compound, space group, system, experiment, method, remark, mean atomic volume [Å^3/atom]
In₂GaP₃, "Cm, monoclinic", -, -, GGA-PBEsol, -, 23.5
NaAgGeO₃, "Pmm2, orthorhombic", -, -, MACE-MPA-0 (machine-learned potential), -, 14.9
Tl2PbSnF6, P4/mmm, -, -, GGA-PBEsol, -, 20.6
TaSi₃C₄, "P3m1, trigonal", -, -, GGA-PBE, -, 11.5
Pb2BiNbO6, Amm2, -, -, r²SCAN+rVV10, -, 16.5
Ta4WVC6, P3m1, -1.2% biaxial strain in the (0001) plane, -, rev-vdW-DF2, -, 10.4
Hf₂InC MAX phase, -, uniaxial strain ε = +2.4% along [1-100], -, GGA-PBE, -, 18.1
LaScAl₂O₆, "Imm2, orthorhombic", -, -, GGA-PBE, -, 10.5
Mg₆MnZnO₈, "P4/mmm, tetragonal", -, -, PBE+U, -, 9.9
SnTiO₂S, "P4/mmm, tetragonal", -, -, LDA, -, 14.4
PtH₄, "I4₁md, tetragonal", (001)-plane biaxial strain: -1%, -, PET-OMAD-S (machine-learned potential), -, 7.9
ZrWSiN, "R3m, rhombohedral", -, -, PET-OMat-S (machine-learned potential), -, 14.5
CoNi₃Si₈, "C2/m, monoclinic", -, -, GGA-PBE, -, 13.2
MgCd₂STe₂, "Imm2, orthorhombic", (100)-plane biaxial strain: +3%, -, GGA-PBE, -, 32.7
CoCu2Al, Immm, +1.5% biaxial strain in the (001) plane, -, GGA-PBEsol, -, 11.8
stannite-type Cu₂ZnSnS₄, -, -, "Cu2ZnSnS4 (I-4): volume 20.02 Å³/atom (293 K, diffraction)", RPBE, -, 21.7
ordered SnS₁.₇₅Se₀.₂₅, "R3m, rhombohedral", -, -, GGA-PBEsol, -, 23.5
ordered HgS₀.₂₅Se₀.₇₅, "Cm, monoclinic", -, -, GGA-PBE, -, 29.9
Ru₄RhCoAl₆, "P4mm, tetragonal", (001)-plane biaxial strain: +2.25%, -, r²SCAN, -, 13.4
Ni₂CuAl₃, "Pm, monoclinic", -, -, EAM (force field), doubtful: it relaxed to a cell whose proportions differ from the given one's by over 8%, 14.1
Hg8S2Se3Te3, Pm, -, -, Stillinger-Weber (force field), -, 29.3
WZ AlAs, -, -, AlAs (F-43m): volume 22.67 Å³/atom (diffraction), PW91, -, 23.5
ZrSiC₂, "P4/mmm, tetragonal", -, -, r²SCAN, -, 11.4
WC-type MoN, -, uniaxial strain ε = -1% along [1-100], unstrained MoN (P63mc): volume 10.01 Å³/atom (diffraction), r²SCAN, -, 10.1
Mn₃Ni, "Pm-3m, cubic", -, -, PET-OMat-S (machine-learned potential), -, 11.3
Hf₂Zn, "I4/mmm, tetragonal", -, -, GGA-PBEsol, -, 19.0
ordered Sc₀.₈In₀.₂N, "Immm, orthorhombic", -, -, GGA-PBEsol, -, 11.4
PbRuO2Se, P4/mmm, at 15 GPa, -, GGA-PBE, -, 14.9
Pb₂ZrTiO₆, "Pmm2, orthorhombic", (010)-plane biaxial strain: +2.4%, -, PET-MAD-S 1.6 (machine-learned potential), -, 14.2
GeSb₂Se₄, "I-4m2, tetragonal", pressure: 1.5 GPa, -, LDA, -, 24.4
t-Se, -, uniaxial strain ε = +1.5% along [11-20], unstrained Se (P3221): volume 27.10 Å³/atom (diffraction), PBE+D3(BJ), -, 24.6
Ti₇NiSi₈, "Cm, monoclinic", (001)-plane biaxial strain: -1.5%, -, SevenNet-l3i5 (machine-learned potential), -, 14.5